DFT results

With DFT-HSE06, we obtain for orthorhombic ZnRh2Hf in Immm, #71 a volume of 15 Å³ per atom.
With SevenNet-l3i5 (machine-learned potential), we obtain for B4PAsSb2 in Pmm2 a volume of 15 Å³ per atom.
Calculations on ZrPd2 in Fddd with DFT-PBEsol yield a volume of 17 Å³ per atom.
Measurements on unstrained ZnS (F-43m) find a volume of 19.78 Å³/atom (diffraction). Calculations on zinc-blende ZnS in F-43m, #216 (+1% uniaxial strain along [001]) with vdW-DF3-opt1 yield a volume of 19 Å³ per atom.